Calculated properties

orthorhombic RhIrO4 (No. 65), (010) slab, thickness t = 12.7 Å by GGA-PBE => work function 6.14 eV
HfZrNbN3 (C2), Ta substituting for Zr, 1 in 5 by GGA-PBE => density of states within about 0.4 eV of the Fermi level 0.334 states/eV per atom
hexagonal W3MoS8 (No. 187), neutral Mo on the W site (Mo_W) (site 1 of 2), calculated in a cell of 48 atoms by PBE+D3(BJ) => calculated widest gap near the Fermi level 0.833 eV, calculated gap between filled and empty levels 0.833 eV [measured: Mo0.25W0.75S2 (alloy, P63/mmc): optical gap = 1.9 eV (1 layer, reflectance contrast at room temperature)]
hexagonal trisodium bismuthide (No. 194) by r²SCAN => formation energy -0.40 eV/atom [measured: formation enthalpy = -190.5 kJ/mol]
Ga5AlAs4Sb2 (P1), Cd substituting for Ga (site 3 of 5), 1 in 10 by r²SCAN (remark: doubtful) => substitution energy 1.05 eV
orthorhombic ZrSiN2F2 (No. 43) by SevenNet-l3i5 (machine-learned potential) => formation energy -1.95 eV/atom
ZrGeS3Se (P3m1) by PBE+D3(BJ) => lattice constant a 3.548 Å, lattice constant c 11.68 Å
arsenopyrite-type RuSbS by PET-OMAD-S (machine-learned potential) => formation energy -0.53 eV/atom
D019 ZrNi3 (No. 194), neutral Zr vacancy (V_Zr), 24-atom supercell, Ni-rich conditions by SCAN (remark: doubtful: it includes the strain energy of another functional's geometry) => formation energy 3.72 eV
orthorhombic CrTaSe4 (No. 31), isolated sheet, 2 layers thick by rev-vdW-DF2 => mean distance to the nearest neighbour 2.519 Å, height between the outermost atoms 9.495 Å, mean spacing of the layers 6.246 Å
rock-salt tantalum(IV) carbide, (110) slab, thickness t = 9.4 Å by GGA-PBEsol => mean distance to the nearest neighbour 2.160 Å, distance between the film's outermost nuclei 7.901 Å, shortest distance between two atoms 2.091 Å
TaNbRu2 (P4/mmm), (110) surface, 8.7 Å film by GGA-PBE => density of states within about 0.2 eV of the Fermi level 1.015 states/eV per atom
rhombohedral Ni2Cu5 (No. 166) by GGA-PBE => volume 11.6 Å³/atom
TiSb2 (titanium diantimonide), (101) thin film, ≈11 Å thick, Sb → Sn substitution at the outermost Sb sites by r²SCAN => work function 4.11 eV
rhombohedral TaS2 (tantalum disulphide) (No. 166), isolated sheet, 3 layers thick by vdW-DF-cx => density of states within about 0.2 eV of the Fermi level 0.497 states/eV per atom
orthorhombic SrPtIn2 (No. 63) by GGA-PBEsol (remark: doubtful: it includes the strain energy of another functional's geometry) => formation energy -0.70 eV/atom
Al4HfZrC5 (Cm), Ge substituting for Al (site 2 of 4), 1 in 12 by GGA-PBE => density of states within about 0.4 eV of the Fermi level 0.095 states/eV per atom
In3Ga3Sb2As4 (Cm), (010) surface, 12.8 Å film by r²SCAN => surface energy 0.58 J/m2
rhombohedral Ga2TeS (No. 160), isolated sheet, 1 layer thick by r²SCAN+D3(BJ) => electron effective mass 0.21 m_e
tetragonal YScInN3 (No. 107), (110) slab, thickness t = 9.5 Å by HSE => calculated smallest direct gap 1.622 eV
cubic LiPd2Cu (No. 225), (110) slab, thickness t = 4.2 Å by GGA-PBE (remark: doubtful) => density of states within about 0.2 eV of the Fermi level 0.601 states/eV per atom
SrCaPb6 (P4/mmm) by GGA-PBE => volume 31.4 Å³/atom
HfTiCSi (Pmc21), (010) surface, 9.6 Å film by GGA-PBE => surface energy 1.90 J/m2
wurtzite zinc monoselenide (No. 186) by GGA-PBE => lattice constant a 4.046 Å, lattice constant c 6.644 Å [measured: a = 4.003, c = 6.54 Å (wurtzite)]
trigonal SnSSe (No. 156), isolated sheet, 3 layers thick by HSE => calculated smallest direct gap 1.897 eV
monoclinic In2Ga2AlP5 (No. 8) by GGA-PBEsol => lowest optical phonon at the zone centre (negative if imaginary) 61.11 cm⁻¹
rhombohedral Li2TaNbO6 (No. 148), (11-20) slab, thickness t = 7.8 Å by GGA-PBE => surface energy 1.12 J/m2
monoclinic FeCo4 (No. 12), (100) slab, thickness t = 3.6 Å by EAM (force field) => surface energy 2.20 J/m2
hexagonal Ti2SiGe (No. 187), (010) slab, thickness t = 7.0 Å by r²SCAN => density of states within about 0.2 eV of the Fermi level 0.948 states/eV per atom
1T-platinum(IV) selenide, isolated sheet, 3 layers thick by DFT-LDA => work function 4.99 eV
rhombohedral NaMoO2 (No. 166) by r²SCAN => calculated band gap 0.00 eV
trigonal CdZnSe2 (No. 156), neutral Zn interstitial (Zn_i), calculated in a cell of 32 atoms by RPBE => calculated gap between filled and empty levels 0.116 eV